Simulation summary

Q: What does DFT-PBEsol give for AgMg₂F₅ in Cmcm, no. 63 (ε_biax = +2% in the (001) plane)?
A: The calculated E_gap is 2.10 eV.

Q: What does WC give for Sc3Ga2Al3P8 in Cmm2?
A: The calculated E_gap is 0.76 eV.

Task: estimate the TASK result for C₁₀H₁₀Br₂N₂Pd in C2/m, no. 12.
Answer: calculated E_gap 2.47 eV

Task: estimate the PBEsol+D3 result for BiHgSrNa in F4̄3m, no. 216.
Answer: calculated E_gap 0.19 eV

Task: estimate the hybrid DFT (HSE06) result for Pt5Ni in P4/mmm (spins alternating (001) planes).
Answer: calculated E_gap 0.00 eV

Experiment gives unstrained RuGe (B20 cubic, P213) a band gap of 0.15 eV (ceramic, electrical resistivity).
Q: What does DFT (LDA) give for B20 RuGe (under uniaxial strain of +1.5% in the [001] direction, other dimensions fixed) (remark: doubtful: the gap is so narrow that the bands may be crossed or inverted)?
A: The calculated E_gap is 0.08 eV.

In experiments on unstrained Ta2N (hexagonal, P63/mmc), the band gap is 0 eV (metallic, no gap).
Task: estimate the r²SCAN+SOC result for hexagonal ditantalum nitride in P3̄1m, no. 162 (under uniaxial strain of +2.4% in the [11̄00] direction, other dimensions fixed).
Answer: calculated E_gap 0.00 eV

Task: estimate the DFT (LDA) result for Co₅Mo in Cmmm, no. 65 (at the lattice parameters of FeCo₅).
Answer: calculated E_gap 0.00 eV

Task: estimate the hybrid DFT (HSE06) result for PdNiBaP₄ in I4̄m2, no. 119 (-1.5% [100] uniaxial strain).
Answer: calculated E_gap 0.00 eV

Q: What does RS-DDH give for Zn₃Mg₃S₂Se₄ in P3m1, no. 156 (external pressure of 4 GPa)?
A: The calculated E_gap is 3.33 eV.

Q: What does DFT (LDA) give for Ge₄Si₅C₃ in P3m1, no. 156 (ε_biax = -0.8% in the (0001) plane)?
A: The calculated E_gap is 0.00 eV.

Task: estimate the DFT-PBEsol result for ZrCu₂Cs₂Te₄ in P1, no. 1.
Answer: calculated E_gap 0.29 eV

Q: What does hybrid DFT (HSE06) give for AlW₂C in P6₃/mmc, no. 194 (under +1.12% shear between [112̄0] and [0001])?
A: The calculated E_gap is 0.00 eV.

When Mg0.5Zn0.5O (alloy) is measured, the band gap is 4.5 eV (film).
Task: estimate the HSE06@PBE result for MgZnO2 in Cm.
Answer: calculated E_gap 3.65 eV

Q: What does PBE0 give for Mg2CuGaSe4 in I-4 (at 6 GPa)?
A: The calculated E_gap is 3.25 eV.

Task: estimate the DFT (r2SCAN) result for CoRb₃H₆ in Fm3̄m, no. 225.
Answer: calculated E_gap 2.52 eV